Crystal  Symmetry  System  experimental value  Theory  ΔEf [eV per atom]
Th2TlCN  I-4m2  -  -  DFT (r2SCAN)  -0.81
enargite-type Cu3PSe4  -  -  -  DFT (r2SCAN)  -0.21
BaPbSnF6  P4/nmm  -  -  r2SCAN+rVV10  -3.12
tetragonal PtNiCaSi2  I4mm  without spin polarization  -  DFT (r2SCAN)  -0.72
cubic TlSe  Fm-3m  -  TlSe (I4/mcm): formation enthalpy -61.3 kJ/mol (298 K)  DFT (PBE)  -0.25
tetragonal Ni2HfGe2  I4/mmm  -  -  DFT (r2SCAN)  -0.48
tetragonal LuAsSe  P4/nmm  -  -  r2SCAN+rVV10  -1.55
cubic BiAuBa  F-43m  -  -  DFT (PBE)  -0.69
orthorhombic Ca3Si4  Imma  -  Ca3Si4 (P63/m): formation enthalpy -284.2 kJ/mol (powder, 298 K, Knudsen effusion mass spectrometry and microbalance)  DFT (r2SCAN)  -0.52
rhombohedral GaTlO2  R32  -  -  DFT (r2SCAN)  -1.57
Ba2MgF6  I4/mmm  -  -  DFT (PBEsol)  -3.77
Mg3GaP3  P21/c  -  -  DFT (r2SCAN)  -0.68
Cu2SO4  Fddd  -  formation enthalpy -748 kJ/mol (298.15 K)  DFT (r2SCAN)  -0.97
YSi2  P6/mmm  -  -  DFT (PBE)  -0.54
monoclinic AlIn2TeI3  P21  -  -  r2SCAN+rVV10  -0.52
orthorhombic Al6SrBa  Pmma  -  -  DFT (r2SCAN)  -0.25